Computed values

DFT (PBEsol) gives rhombohedral AlAs6Ga4In (R3, no. 146) (on the lattice of InGa4AlP6) a conduction-band effective mass of 0.10 mₑ.
DFT (PBEsol) gives α-cristobalite SiO2 (P43212) (at 5 GPa) a conduction-band effective mass of 0.47 mₑ. Measurements on SiO2 (amorphous) find an electron mass of 0.5 m_e (film, tunnelling effective mass, thermally grown thin oxide, Fowler-Nordheim tunnelling).
DFT (PBE) gives a sheet of Ge2S5SbSc (+0.5% biaxial strain in its plane) (remark: doubtful: the k-points may have missed a band edge, or a crossing of bands) a conduction-band effective mass of 1.36 mₑ.
AM05 gives monoclinic ordered In0.5Sc0.25Al0.25N (Cm, no. 8) (+2% uniaxial strain along [100], other dimensions held) a conduction-band effective mass of 0.19 mₑ.
PBE+D3(BJ) predicts that orthorhombic ordered Zr0.5Ti0.5NCl (Pmm2, no. 25) (remark: doubtful) has a conduction-band effective mass of 0.48 mₑ.
DFT (PBE) predicts that Sc3GaAl2N6 (Cm) (+1.12% shear strain between [100] and [001]) has a conduction-band effective mass of 1.11 mₑ.
DFT (PBE) predicts that cubic calcium zirconium trioxide (Pm-3m, no. 221) has a conduction-band effective mass of 0.53 mₑ.
r2SCAN meta-GGA predicts that GaNbC2 (P63mc) has a conduction-band effective mass of 0.33 mₑ.
DFT (PBE) gives elpasolite AlH6LiNa2 (+2% uniaxial strain along [110], other dimensions held) a conduction-band effective mass of 0.54 mₑ.
DFT (PBEsol) gives monoclinic ordered LuTa0.5Nb0.5O4 (P2, no. 3) a conduction-band effective mass of 4.72 mₑ.
r2SCAN meta-GGA predicts that monoclinic C6Si5Sn (C2, no. 5) (at 20 GPa) has a conduction-band effective mass of 0.29 mₑ.
PBE+D3(BJ) gives orthorhombic B5GaN3P3 (Amm2, no. 38) a conduction-band effective mass of 0.18 mₑ.
DFT (PBE) gives monoclinic F3La2N3Y2 (Pm, no. 6) a conduction-band effective mass of 0.59 mₑ.
GLLB-SC predicts that monoclinic ordered Ge0.3125Si0.6875 (Pm, no. 6) (+1% biaxial strain in the (001) plane, other dimensions held) has a conduction-band effective mass of 0.28 mₑ.
DFT (PBEsol) predicts that ScLaSi2O7 (C2) has a conduction-band effective mass of 2.06 mₑ.
DFT (PBE) predicts that monoclinic KLaO3Pd (C2/m, no. 12) (+1.6% biaxial strain in the (010) plane, other dimensions held) (remark: doubtful) has a conduction-band effective mass of 0.45 mₑ.
DFT (PBE) gives MgZn2O3 (Cmc21) (+1% biaxial strain in the (010) plane) a conduction-band effective mass of 0.23 mₑ.
DFT-LDA predicts that rhombohedral ordered Sc0.4In0.2Al0.4N (R-3m, no. 166) has a conduction-band effective mass of 0.53 mₑ.
GLLB-SC predicts that half-Heusler BiCoZr (+1.5% biaxial strain in the (110) plane) (remark: doubtful) has a conduction-band effective mass of 1.36 mₑ.
DFT (PBEsol) gives monoclinic ordered In0.5Ga0.5P (Cm, no. 8) (+1.5% uniaxial strain along [100], other dimensions held) a conduction-band effective mass of 0.07 mₑ. Measurements on In0.5Ga0.5P (alloy, F-43m) find an electron mass of 0.092 m_e (film, optically detected cyclotron resonance).
DFT-LDA gives rhombohedral ordered Sc0.5Ga0.25Al0.25N (R3m, no. 160) (at 3 GPa) a conduction-band effective mass of 0.35 mₑ.
r2SCAN meta-GGA predicts that trigonal magnesium germanium nitride (MgGeN2) (P3m1, no. 156) has a conduction-band effective mass of 0.14 mₑ.
r2SCAN meta-GGA predicts that a sheet of GeP (-0.5% biaxial strain in its plane) has a conduction-band effective mass of 0.27 mₑ.
DFT (PBEsol) predicts that orthorhombic O9Pb3Ti2Zr (Pmm2, no. 25) (+1.5% uniaxial strain along [100]) (remark: doubtful) has a conduction-band effective mass of 1.04 mₑ.